Calculated properties

compound  space group  experiment  theory  atomic volume [Å^3/atom]
GaAlGeSiSe2  R-3m  -  r2SCAN+rVV10  23.7
AgTaMo2S6  Cmc2_1  -  r2SCAN+rVV10  19.5
Mn16TeSe15  I-43m  -  DFT-HSE06  26.2
MgHg2O2  R-3m  -  DFT-r2SCAN  15.8
Mg17AlTe18  P2/m  -  DFT-r2SCAN  34.1
Mn2C  Pnnm  -  DFT-r2SCAN  10.6
CaSi2B2O8  P-1  CaSi2B2O8 (Pnma): volume 10.45 Å³/atom (298 K, diffraction)  DFT-r2SCAN  8.3
Cd14GeTe16  P-42m  -  r2SCAN+rVV10  34.5
Ca2CuRuO6  P2_1/c  -  DFT-r2SCAN  11.1
MgHfO3  R3c  -  DFT-r2SCAN  11.4
Al3GeS2  P3m1  -  DFT-r2SCAN  22.5
Ti2GeO6  Pnnm  -  DFT-HSE06  10.0
KPt2In2  I4/mmm  -  r2SCAN+rVV10  26.2
BaSr8CaSi4Se8  R-3m  -  DFT-r2SCAN  28.6
La12CoNi9Ir2Al12  Pm  -  r2SCAN+rVV10  19.9
Ac2ScGaO6  R-3  -  DFT-r2SCAN  13.1
SmBr3  Cmcm  -  r2SCAN+rVV10  29.1
HfCu6Zn2Ga4  Immm  -  DFT-r2SCAN  13.6
Th2Tc2CoNiSi4  Ibam  -  DFT-r2SCAN  16.8
AgMg6GaSe8  P-42m  -  DFT-r2SCAN  25.9
cubic perovskite SrTiO3  -  volume 11.91 Å³/atom (diffraction)  DFT-r2SCAN  11.9
Na2LiCuAl4Si2  I4/mmm  -  DFT-r2SCAN  17.7
HfZnGa11As13  P1  -  r2SCAN+rVV10  22.9
Ca3Pd15Bi2  P-6m2  -  DFT-r2SCAN  17.1